DFT results

Compound  Symmetry  Case  Method  Result  measured
cubic BaZrO3  -  -  GGA-PBE  E_f -3.29 eV atom⁻¹  formation enthalpy -1779 kJ/mol (cubic perovskite, powder, 298.15 K, bomb calorimetry)
tetragonal Bi1 O2 Tb2  No. 139  -  PET-OMat-S (machine-learned potential)  average volume per atom 20.8 A^3/atom  -
Y2InSn5  I4/mmm  -  MACE-MPA-0 (machine-learned potential)  C44 26.22 GPa; Poisson's ratio (Voigt–Reuss–Hill average) 0.344; aggregate compressional wave velocity VP 3.439 km/s; transverse elastic wave velocity in the polycrystal 1.677 km/s; θD from the mean sound velocity 189.1 K  -
rhombohedral ordered Ga0.6Al0.4N  No. 160  (0001) biaxial strain, ε∥ = +1.5%, ε⊥ = 0  HSE  theoretical Eg 3.46 eV  Ga0.6Al0.4N (alloy, wurtzite, P63mc): band gap 4.22 eV (film, 295 K, optical transmission)